## monoclinic Y$_2$Sc$_5$N$_7$ [C2/m]
HISS+SOC results
computed E$_g$ (direct): 2.093 eV
hole conductivity effective mass (directional harmonic mean): 0.376 m_0

## (100) orthorhombic Cd$_3$Zn$_2$S$_2$Te$_3$ surface [Imm2], thickness t = 6.4 Å
HISS results
computed E$_g$ (direct): 2.113 eV

## monoclinic ordered MoS$_{0.5}$Te$_{1.5}$ [C2/m]
GW (G0W0@PBEsol) results
computed E$_g$ (direct): 1.255 eV

## monoclinic SrIn$_2$I$_4$ [C2/m]
HSE06 hybrid DFT results
computed E$_g$ (direct): 3.248 eV

## (11$\bar{2}$0) rhombohedral Al$_5$P$_2$As$_2$Sb surface [R3m], thickness t = 8.0 Å
TASK results
computed E$_g$ (direct): 1.913 eV

## Mg2Cd3Te5 [Imm2], (100) surface, 9.2 Å film
HISS results
computed E$_g$ (direct): 2.975 eV
experimental value: Cd0.6Mg0.4Te (alloy, F-43m): band gap 2.35 eV (film, 5 K)

## (100) tetragonal CuGa$_2$AsTe$_2$ surface [I$\bar{4}$m2], thickness t = 8.3 Å
HSE12s results
computed E$_g$ (direct): 0.674 eV

## (010) orthorhombic BiGaO$_3$ surface [Pmc2$_1$], thickness t = 11.8 Å
DFT-LDA results
computed E$_g$ (direct): 1.922 eV

## ordered Cd$_{0.5}$Hg$_{0.5}$S, thin (100)-oriented layer, thickness ≈ 10 Å, indexed as {110} in the underlying cubic cell, Te substituted for the outermost S
HSE06 hybrid DFT results
computed E$_g$ (direct): 1.294 eV

## (010) orthorhombic BaAg$_2$GeS$_4$ surface [I222], thickness t = 10.3 Å
r2SCAN meta-GGA results
computed E$_g$ (direct): 1.585 eV

## (001) cubic strontium nitride fluoride surface [Fd$\bar{3}$m], thickness t = 5.3 Å
r2SCAN meta-GGA results
computed E$_g$ (direct): 0.851 eV

## 2H-MoSSe [P63mc], sheet, 2 layers
DFT-LDA results
computed E$_g$ (direct): 0.983 eV

## BaHOBr [Pnma], (010) surface, 10.8 Å film
DFT (PBEsol) results
computed E$_g$ (direct): 4.272 eV

## (010) orthorhombic ScAsTe surface [Pnma], thickness t = 7.8 Å
HISS results
computed E$_g$ (direct): 0.999 eV

## monoclinic CaBi$_2$O$_4$ [C2/m]
GW (G0W0@r2SCAN) results
computed E$_g$ (direct): 3.212 eV

## scandium orthoaluminate, thin (010)-oriented layer, thickness: approx. 8 Å, indexing: ordered cell
HSE06 hybrid DFT results
computed E$_g$ (direct): 5.029 eV